In2VTi3Hf2C2 [Fmmm] by PBEsol (remark: doubtful: the cell and its end members may not have kept one structure) -> HfTi2InC–HfV2InC mixing energy (P4/mmm endmembers as reference) 3.815 meV/atom
ordered Ga0.4Al0.6Sb0.6As0.4 [Imm2] by PET-OMat-S (machine-learned potential) -> modulus of rigidity (Hill average) 32.13 GPa, modulus of elasticity (Hill average) 80.13 GPa, Voigt-Reuss-Hill Poisson ratio ν_VRH 0.247, empirically estimated Vickers hardness 4.851 GPa, longitudinal sound velocity v_l (polycrystalline) 4.625 km/s, polycrystalline shear wave velocity 2.681 km/s
Nb3C2 [P-3m1] by r²SCAN -> near-Fermi-level density of states (DOS, window half-width ≈ 0.2 eV) 0.515 states/eV per atom, direction-averaged Drude plasma frequency 4.286 eV, in-plane Drude plasma frequency 4.719 eV, ħω_p,c 3.251 eV, ρ × λ (directional average) 12.53 10⁻¹⁶ Ω m², bulk resistivity × MFP, basal plane 10.78 10⁻¹⁶ Ω m²
Ge4C [R3m], +2% biaxial strain in the (0001) plane by PBEsol -> V/N 18.9 Å^3/atom
Y6AsPS4 [C2/m] by r²SCAN -> V/N 22.0 Å^3/atom
Ta4SiC2As [P-6m2] by HISS+SOC -> near-Fermi-level density of states (DOS, window half-width ≈ 0.2 eV) 0.172 states/eV per atom
GaHg2CsSe4 [I222] by SCAN+rVV10 -> conduction-band effective mass 0.25 m₀
Ti2Nb2CN2 [Imm2] by r2SCAN+SOC -> heat of formation -1.24 eV per atom
delta-TiN, +2% biaxial strain in the (111) plane, other dimensions held by PBEsol (remark: without LO-TO splitting) -> ω_max(Γ) 496 cm-1
GeSiS4 [I-4] by PBEsol -> lowest zone-centre optic mode frequency (negative when imaginary) 101.8 cm-1, orientationally averaged electronic relative permittivity ε_r,∞ 5.906, average lattice thermal conductivity at room temperature 6.523 W/m-K, lattice contribution to the thermal conductivity normal to the c axis at room temperature 5.712 W/m-K, κ_L along the c axis at room temperature 8.144 W/m-K, average lattice thermal conductivity of the isotopically pure crystal at room temperature 6.644 W/m-K
In2O3 [C2/m] by HSE06 -> calculated VBM–CBM gap 2.52 eV [experiment: In2O3 (cubic, Ia-3): band gap = 2.8 eV]
PtMo3Ti4 [Pmmm] by AM05 -> heat of formation -0.35 eV per atom
SrRuP [P4/nmm] by PBEsol -> near-Fermi-level density of states (DOS, window half-width ≈ 0.2 eV) 0.587 states/eV per atom, modulus of rigidity (Hill average) 32.73 GPa, modulus of elasticity (Hill average) 78.63 GPa, elastic constant C11 150.0 GPa, elastic constant C12 48.02 GPa, elastic constant C13 16.92 GPa
SnInAs [F-43m] by PET-OMat-S (machine-learned potential) -> V/N 30.2 Å^3/atom
TiAl [Cm] by HSE06 -> calculated VBM–CBM gap 0.00 eV [experiment: TiAl (phase not stated): band gap = 0 eV (metallic, no gap)]
NaK2H2F [Cm], -2.4% biaxial strain in the (001) plane by r²SCAN (remark: without LO-TO splitting) -> ω_max(Γ) 931 cm-1
ZrHfS3Te [P3m1], -0.5% biaxial strain in the (0001) plane by HSE06 -> near-Fermi-level density of states (DOS, window half-width ≈ 0.2 eV) 0.172 states/eV per atom
Ga2NP [R3m] by HSE06 -> heat of formation -0.25 eV per atom
Au2LaSrP2 [P-3m1] by r²SCAN -> lowest zone-centre optic mode frequency (negative when imaginary) 65.34 cm-1
MgK2GeSe4 [I-42m] by SevenNet-0 (machine-learned potential) -> modulus of rigidity (Hill average) 7.06 GPa, modulus of elasticity (Hill average) 18.68 GPa, elastic constant C11 26.53 GPa, elastic constant C12 10.46 GPa, elastic constant C13 8.30 GPa, elastic constant C33 57.12 GPa
CdCa2Te2S [Immm] by PBEsol -> polycrystalline shear wave velocity 2.261 km/s, Debye temperature from elastic constants 248.8 K
GaAlNP [Pmc21], at 6 GPa by HSE06 -> calculated smallest valence-to-conduction band gap at the same k-point 1.308 eV
CdIr2Ba [R-3m] by PET-OMat-S (machine-learned potential) -> elastic constant C44 6.00 GPa, Voigt-Reuss-Hill Poisson ratio ν_VRH 0.358
AuNb3 [Pm-3n], -0.5% biaxial strain in the (110) plane by r2SCAN+SOC -> V/N 17.6 Å^3/atom [experiment: unstrained AuNb3 (Pm-3n): volume = 17.66 Å³/atom (diffraction)]
PdV5 [Cmmm], -1.5% uniaxial strain along [001] by PBEsol -> V/N 13.1 Å^3/atom
PbSn2Ca3Se6 [C2/m] by LDA (remark: doubtful: the gap is so narrow that the bands may be crossed or inverted) -> calculated VBM–CBM gap 0.02 eV
TaVP2 [Imm2] by r²SCAN -> heat of formation -0.93 eV per atom
SnAg2BeTe4 [I-4] by HSE06 -> D_calc 5.848 g/cc, average nearest-neighbour interatomic distance 2.580 angstrom, a 6.352 angstrom, lattice constant c 12.02 angstrom, mean nearest-neighbor distance d_NN(Te) 2.450 angstrom
GaHg2CuTe2S2 [C2] by PBEsol -> polycrystalline shear wave velocity 1.709 km/s, Debye temperature from elastic constants 193.6 K
Ga2AlW6C3 [Cm] by r²SCAN (remark: doubtful: the k-mesh, or the interpolation on it, may be too coarse) -> frequency of the highest optical mode at Γ in the computed cell 708.6 cm-1
IrRuSrSe6 [P312] by HSE06 (remark: without LO-TO splitting) -> ω_max(Γ) 234 cm-1
SnAgAuPd [I-4m2] by HSE06 -> heat of formation -0.29 eV per atom